DFT results

crystal, symmetry, system, theory, remark, result, experimental value
Mg4PBr5, P-62m, "(10-10) surface, 6.8 Å film", PBE0@PBE, -, E_vac − E_CBM 2.58 eV, -
Cs₂MoTlF₆ (110) surface, "Fm-3m, #225", t_film = 6.8 Å, r²SCAN+D3(BJ), -, magnetic moment 0.30 μ_B/atom, -
HfZr₂TiN₄, "R3m, #160", "neutral Ti vacancy, 32-atom supercell, referenced to the pure elements", r2SCAN meta-GGA, -, defect formation enthalpy ΔHf 2.79 eV, -
CoNi₃Si₈, "P4/mmm, #123", "Mn-for-Ni substitution (site 2 of 2), substituted fraction x = 1/12", SevenNet-l3i5 (machine-learned potential), -, substitutional energy -0.68 eV, -
orthorhombic antimony selenide, "Pnma, #62", "nanosheet, 2 layers thick", r²SCAN+D3(BJ), -, E_vac − E_CBM 4.19 eV, Sb2Se3 (Pnma): electron affinity = 4.15 eV
SnGeSeTe, R3m, "neutral Sn vacancy, 28-atom cell", HSE06 hybrid DFT, -, calculated maximum gap around the Fermi energy 0.752 eV; calculated energy gap between occupied and unoccupied states 0.032 eV, -
cubic zinc telluride, -, "Cl-for-Te substitution, substituted fraction x = 1/16", DFT (PBE), -, substitutional energy 0.61 eV, -
InAlPSb (11-20) surface, "P3m1, #156", t_film = 8.5 Å, DFT (PBE), -, γ_surf 0.22 J/m^2, -
ZrSn₂Se₆, "C2/m, #12", "nanosheet, 2 layers thick", DFT-LDA, doubtful: the gap is so narrow that the bands may be crossed or inverted, calculated electronic band gap 0.09 eV, -
In₂Ga₃As₅ (010) surface, "Cm, #8", t_film = 4.1 Å, r2SCAN meta-GGA, -, E_vac − E_CBM 3.54 eV, -
CdZnSeTe, R3m, "(11-20) surface, 4.4 Å film", DFT (PBE), -, γ_surf 0.19 J/m^2, -
Ti₂AlN, "Cmcm, #63", "neutral N vacancy, biaxial ε∥ = -0.5%, (10-10) plane in the ordered lattice's basis, cell size 32 atoms, μi at pure-element values", r²SCAN+rVV10, doubtful: it includes the strain energy of another functional's geometry, defect formation enthalpy ΔHf 5.12 eV, -
bridgmanite (MgSiO3), Pnma, "(100) surface, 9.9 Å film", DFT (PBE), -, E_vac − E_CBM 2.95 eV, -
MgO, Fm-3m, "(001) surface, 10.5 Å film", DFT (PBEsol), -, ionization energy 5.27 eV, MgO (Fm-3m): ionisation energy = 9.1 eV (UPS)
Sr₂HfSiO₆ (110) surface, "Fm-3m, #225", t_film = 10.9 Å, r²SCAN+D3(BJ), -, E_vac − E_CBM 3.55 eV, -
rutile titanium dioxide (110) surface, -, t_film = 13.1 Å, DFT (PBEsol), doubtful: it includes the strain energy of another functional's geometry, γ_surf 0.58 J/m^2, "TiO2 (rutile, P42/mnm): mean surface energy = 2.2 J/m² (calorimetry)"
Al₃GaO₆, "Cm, #8", "neutral O vacancy (site 2 of 6), 30-atom simulation cell", PBE+D3(BJ), -, calculated maximum gap around the Fermi energy 3.089 eV; calculated energy gap between occupied and unoccupied states 3.089 eV, "Al3GaO6 (alloy, R-3c): band gap = 7.88 eV (film, XPS energy-loss onset)"
rock-salt cesium chloride, "Fm-3m, #225", "S-for-Cl substitution, substituted fraction x = 1/16", HSE06 hybrid DFT, -, calculated maximum gap around the Fermi energy 3.045 eV; calculated energy gap between occupied and unoccupied states 1.876 eV; total spin magnetic moment of the cell 1 μ_B; maximum local spin moment 0.508 μ_B, undoped CsCl (Pm-3m): band gap = 8.3 eV
rock-salt lithium chloride (110) surface, "Fm-3m, #225", t_film = 16.1 Å, rSCAN, -, ionization energy 7.06 eV, -
BN (boron nitride), "P-6m2, #187", "nanosheet, 2 layers thick", PBE0@PBE, doubtful, ionization energy 7.06 eV, -
ZrTi3Si4, Pm, "neutral Ti vacancy (site 2 of 3), 32-atom cell", DFT (PBE), -, N(E) within ~0.4 eV of EF 0.489 states/eV per atom, -
tetragonal diplatinum silicide, -, -, SevenNet-l3i5 (machine-learned potential), doubtful, mean atomic volume 15.8 Å³/atom, volume = 15.49 Å³/atom (diffraction)
TiNbAlC, "P-6m2, #187", "neutral antisite C on the Al sublattice (next to 6 Al and 6 Ti), 32-atom supercell at +0.5% equibiaxial strain parallel to (0001), pure elements as reservoirs", PET-MAD-S 1.6 (machine-learned potential), -, defect formation enthalpy ΔHf 3.43 eV, -
SiGe (10-10) surface, "P6₃mc, #186", H-terminated 6.8 Å slab, r2SCAN meta-GGA, -, ionization energy 4.69 eV, -